Computed values

## GaScN₂ (P4/mmm), lattice parameters set to ScInN₂ values
DFT-PBEsol results
elastic constant C44: 128.8 GPa

## FeLiK₂H₆ (P4/mmm)
PET-OMat-S (machine-learned potential) results
elastic constant C44: 29.70 GPa
Poisson's ratio (Hill average): 0.138
longitudinal speed of sound in a polycrystal: 5.690 km/s
transverse speed of sound in a polycrystal: 3.688 km/s
elastic Debye temperature: 527.2 K

## ZrTi4N5 (I4/m)
GFN1-xTB (tight binding) results
elastic constant C44: 105.3 GPa
Poisson's ratio (Hill average): 0.291
longitudinal speed of sound in a polycrystal: 7.777 km/s
transverse speed of sound in a polycrystal: 4.222 km/s
elastic Debye temperature: 665.8 K

## HgCdSSe (P3m1)
DFT (LDA) results
elastic constant C44: 11.98 GPa
Poisson's ratio (Hill average): 0.411
longitudinal speed of sound in a polycrystal: 3.576 km/s
transverse speed of sound in a polycrystal: 1.391 km/s
elastic Debye temperature: 159.3 K

## Cs2GeCl3I3 (R3m)
SevenNet-l3i5+D3(BJ) (machine-learned potential) results
elastic constant C44: 4.14 GPa

## In2ScAlO6 (R-3)
SevenNet-l3i5 (machine-learned potential) results
elastic constant C44: 65.80 GPa
Poisson's ratio (Hill average): 0.267
longitudinal speed of sound in a polycrystal: 6.687 km/s
transverse speed of sound in a polycrystal: 3.773 km/s
elastic Debye temperature: 552.4 K

## rhombohedral antimony
MACE-MPA-0 (machine-learned potential) results
elastic constant C44: 15.13 GPa
measured: C44 39.3 GPa (single crystal, 295 K)

## Co₇Ru (P4/mmm)
SevenNet-l3i5 (machine-learned potential) results
elastic constant C44: 144.9 GPa

## NbTaC₂ (P6̄m2)
PET-OMat-S (machine-learned potential) results
elastic constant C44: 53.18 GPa
Poisson's ratio (Hill average): 0.335
longitudinal speed of sound in a polycrystal: 6.177 km/s
transverse speed of sound in a polycrystal: 3.080 km/s
elastic Debye temperature: 453.5 K

## Al₂PAs (R3m)
PET-OMat-S (machine-learned potential) results
elastic constant C44: 37.43 GPa
Poisson's ratio (Hill average): 0.259
Vickers hardness (empirical estimate): 6.403 GPa
longitudinal speed of sound in a polycrystal: 6.594 km/s
transverse speed of sound in a polycrystal: 3.763 km/s
elastic Debye temperature: 443.2 K

## gold (Fm3̄m)
DFT-PBE results
elastic constant C44: 28.28 GPa
measured: C44 42 GPa (fcc)

## AgLi₅Cl₆ (P3̄m1)
PET-MAD-S 1.6 (machine-learned potential) results
elastic constant C44: 18.54 GPa
Poisson's ratio (Hill average): 0.269
longitudinal speed of sound in a polycrystal: 4.728 km/s
transverse speed of sound in a polycrystal: 2.658 km/s
elastic Debye temperature: 338.4 K

## Zr₂LaKO₆ (P4/mmm)
MACE-MPA-0 (machine-learned potential) results
elastic constant C44: 61.68 GPa
Poisson's ratio (Hill average): 0.292
longitudinal speed of sound in a polycrystal: 7.196 km/s
transverse speed of sound in a polycrystal: 3.902 km/s
elastic Debye temperature: 531.1 K

## Sc₂AlTiO₆ (R32)
MACE-MPA-0 (machine-learned potential) results
elastic constant C44: 54.73 GPa
Poisson's ratio (Hill average): 0.361
longitudinal speed of sound in a polycrystal: 7.496 km/s
transverse speed of sound in a polycrystal: 3.491 km/s
elastic Debye temperature: 515.7 K

## Pd₃Pt₃Fe₂ (P4mm)
EAM (force field) results
elastic constant C44: 95.64 GPa
Poisson's ratio (Hill average): 0.361
longitudinal speed of sound in a polycrystal: 4.621 km/s
transverse speed of sound in a polycrystal: 2.153 km/s
elastic Debye temperature: 300.3 K

## yttrium orthoaluminate (R32)
MACE-MPA-0 (machine-learned potential) results
elastic constant C44: 71.42 GPa
Poisson's ratio (Hill average): 0.366
longitudinal speed of sound in a polycrystal: 7.195 km/s
transverse speed of sound in a polycrystal: 3.311 km/s
elastic Debye temperature: 489.9 K
measured: YAlO3 (Pnma): longitudinal speed of sound 8.13 km/s (at room temperature, from the elastic moduli and density); YAlO3 (perovskite structure, Pnma): transverse speed of sound 4.57 km/s (polycrystal)